Calculated properties

Crystal, Space group, System, Theory, Remark, Result, expt.
hexagonal GaBaBO₃H₂, "P6₃/m, #176", "Ge incorporated on the B sublattice, Ge doping level: 25%", PBE, -, cell spin magnetic moment 1 Bohr magnetons; largest atomic spin magnetic moment 0.462 Bohr magnetons, -
orthorhombic AgW₄, "Fmmm, #69", -, EAM (force field), -, bulk modulus B_0 239 GPa, -
monoclinic AlInPAs (0 1 0), "Pm, #6", film thickness 6.1 Å, PBEsol, -, mean nearest-neighbour (NN) spacing 2.429 angstrom; geometric slab thickness excluding atomic radii 4.585 angstrom; minimum interatomic distance 2.333 angstrom, -
rhombohedral AlInCTe (112̄0), "R3m, #160", film thickness 3.6 Å, PBE+D4, -, calculated smallest valence-to-conduction band gap at the same k-point 1.154 eV, -
Cd2HgZnS4, Amm2, -, HSE06, -, calculated band gap E_g 1.8 eV, -
rhombohedral bismuth telluride (Bi₂Te₃), "R3̄m, #166", "sheet, N = 2 layers", HSE06, -, electron affinity (EA) 4.3 eV, Bi2Te3 (R-3m): electron affinity 5.2 eV
monoclinic Cs₄NF (0 1 0), "C2/m, #12", film thickness 9.0 Å, WC, "doubtful: the pseudopotential, basis or grid may have caused an error", WF 0.4 eV, -
TiBrCl, P4/nmm, "neutral Ti vacancy, 24-atom cell", LDA, -, mean outward displacement of first-shell atoms from the defect site 0.173 angstrom; maximum displacement of a host atom from its unrelaxed position 0.239 angstrom, -
trigonal silver subfluoride (Ag₂F), "P3̄m1, #164", "N incorporated on the F sublattice, 1 out of 9", LDA, doubtful, density of states within about 0.4 eV of the Fermi energy 0.193 states/eV per atom, -
β-lithium sulfate (1 0 0), "P2₁/c, #14", film thickness 8.1 Å, HSE06@PBE, -, electron affinity (EA) 1.0 eV, -
monoclinic lanthanum niobate (LaNbO₄), "P2/c, #13", -, r2SCAN, -, volume per atom 14 Å³/atom, LaNbO4 (C2/c): volume 13.85 Å³/atom (diffraction)
orthorhombic ScBN₂, "Pmn2₁, #31", -, GW (G0W0@PBE), -, calculated band gap E_g 1.8 eV, -
tetragonal Ba₆SiGeO₁₀, "I4̄2m, #121", "neutral O vacancy (next to 1 Si), supercell size: 36 atoms, reference: pure elements", PBE, -, E_f 5.7 eV, -
cubic aluminum (Al), "Fm3̄m, #225", -, PET-MAD-S 1.6 (machine-learned potential), -, volume per atom 16 Å³/atom, volume 16.41 Å³/atom (diffraction)
monoclinic InSc₂N₃, "P2₁/m, #11", -, PET-MAD-S 1.6+D3(BJ) (machine-learned potential), -, formation enthalpy -1.5 eV per atom, -
In2Sb2SeTe5, P1, -, PBE+D3(BJ), -, length of lattice vector a 4.269 angstrom; cell parameter along the b axis 7.374 angstrom; c-axis length 9.847 angstrom; calculated density 6.555 g/cm³; mean nearest-neighbour (NN) spacing 2.900 angstrom; mean separation ⟨d⟩ between selenium and its 3 closest neighbors 2.826 angstrom, -